Simulation summary

According to DFT-r2SCAN, the Hf4Ni3Pd9(0001) surface (P-6m2) (no spin) has a specific surface energy of 1.72 J m⁻².

At the DFT-r2SCAN level, the Cr2GeO5(001) surface (C2/c) shows a specific surface energy of 1.81 J m⁻².

According to vdW-DF-cx, HgP2 (P63/mmc) has an atomic volume of 21.8 Å^3/atom.

At the band alignment (HSE06, as a correction to r2SCAN) level, the (110) surface of Sc2TiO5 (Cmcm) (against: GaAs) shows a HSE06 CBO vs. GaAs of 1.51 eV, a HSE06 valence band offset (hole barrier) from GaAs of 2.12 eV and a HSE06 barrier min(Φe, Φh) for injection from GaAs at the most stable surface of 1.51 eV.

At the DFT-r2SCAN level, Al2O3 (R-3m) shows a heat of formation of -3.03 eV per atom. Measurements on Al2O3 (phase not stated) find a formation enthalpy of -1675 kJ/mol.

According to DFT-r2SCAN, WMo3 (Fm-3m) has an elongation of the crystal's equilibrium form of 1, a flatness of the equilibrium crystal habit of 1, a surface area fraction of the dominant form on the equilibrium crystal shape of 48 %, an area-weighted mean surface energy from the Wulff construction of 3.25 J m⁻², a formation energy of a 5 nm nanoparticle of 0.392 eV per atom and a sphericity (Wulff construction) of 0.97.

According to DFT-r2SCAN, the Si15C16P(100) surface (Pm) has a specific surface energy of 2.13 J m⁻².

According to r2SCAN+rVV10, LiZn2GaS4 (Pmn21) has a calculated band gap of 3.19 eV.

According to r2SCAN+rVV10, Cs7CaTe5F23 (P-1) has an atomic volume of 23.2 Å^3/atom.

At the DFT-r2SCAN level, SiC (Aem2) shows an atomic volume of 11.0 Å^3/atom. Measurements on SiC (R3m) find a volume of 10.35 Å³/atom (diffraction).

At the r2SCAN+rVV10 level, Pb3Se2S (Pnma) shows a shear elastic modulus of 31 GPa and an elastic modulus of 79 GPa.

According to r2SCAN+rVV10, GdCuCd7Zn7Te8Se8 (Cm) has a shear elastic modulus of 17 GPa and an elastic modulus of 46 GPa.

According to r2SCAN+rVV10, Nd6IrTe5 (C2/m) has an atomic volume of 31.6 Å^3/atom.

At the DFT-r2SCAN level, the La4MgNi(211) surface (F-43m) (no spin) shows a specific surface energy of 0.86 J m⁻².

At the DFT-HSE06 level, Mn6Sc2O9 (P-31m) shows a calculated band gap of 3.74 eV.

According to derived from HSE06, and from the study of doping limits (r2SCAN+rVV10, against HSE06's band edges), ordered AgIn0.5Ga0.5Se2 (I-4) has an energy difference between the n-type and p-type doping limits of 1.07 eV.

According to the study of a defect (r2SCAN, along one configuration coordinate), a Ca-on-La substitution in La2YTaO5Se2 (Cmcm) has a width of the acceptor-related luminescence band at room temperature of 0.48 eV and a HR factor of the defect of 24.1.

According to DFT-r2SCAN, a He interstitial in KHf4Ta2N9 (C2/m) has a binding energy (BE) of one additional He atom of -0.04 eV and a volume change on inserting one He atom of 1.9 Å3.

At the DFT-r2SCAN level, LiAg2VO4 (I-42m) shows a shear elastic modulus of 20 GPa and an elastic modulus of 54 GPa.

According to r2SCANh, Bi2Ti5Sn17O48 (C2/m) has a net spin moment of 0.00 μB per atom.

According to DFT-HSE06, Ca3Cu12NiO16 (Fmm2) has a density of 5.80 g/cm³ and a formation energy ΔEcp relative to the most competing phases of 81 meV per atom.

According to DFT-r2SCAN, Zr3Fe5Al (P63/mmc) (remark: the magnetic order is undecided) has a net spin moment of 0.41 μB per atom.

At the DFT-r2SCAN level, LaCeN2 (R-3m) (remark: the magnetic order is undecided) shows a maximum on-site magnetic moment of 0.47 μ_B, a magnetic polarization J of 0.00 T, a modulus of the electron spin polarization P(EF) of 0.00 % and a ferromagnetic stabilization energy relative to the lowest competing magnetic order of -2 meV per magnetic atom.

According to r2SCAN+rVV10, CsSn9Se12S6 (P-3m1) has a surface area fraction of the dominant form on the equilibrium crystal shape of 59 %, a flatness of the equilibrium crystal habit of 4.2, an elongation of the crystal's equilibrium form of 1 and a formation energy of a 5 nm nanoparticle of -0.437 eV per atom.

At the r2SCAN+rVV10 level, the AgCuAl2S4(312) surface (I-4) shows a specific surface energy of 0.83 J m⁻².

According to DFT-r2SCAN, YSi4 (P-3m1) has a density of 3.24 g/cm³, a cohesion energy of 4.82 eV per atom and a density of states at the Fermi level of 0.313 per eV per atom.

According to DFT-r2SCAN, the ordered Ta0.5Nb0.5(112) surface (P42/mmc) has a specific surface energy of 2.49 J m⁻².

At the DFT-r2SCAN level, ScHf3Pt4Ge4 (P-43m) shows a compression modulus of 153 GPa.

At the r2SCAN+rVV10 level, TiNb2S6 (P3m1) shows an atomic volume of 19.5 Å^3/atom.

According to r2SCAN+U, monoclinic TiNb2O7 has a net spin moment of 0.00 μB per atom.

At the r2SCAN+U level, CuFe7Zr8F48 (C2/m) (remark: the magnetic order is undecided) shows a maximum on-site magnetic moment of 3.52 μ_B, a magnetic polarization J of 0.03 T and a ferromagnetic stabilization energy relative to the lowest competing magnetic order of -1 meV per magnetic atom.

At the DFT-r2SCAN level, a neutral O vacancy in K2NiF4-type Ca2SiO4 shows a ΔM_tot per vacancy of 0.00 μ_B.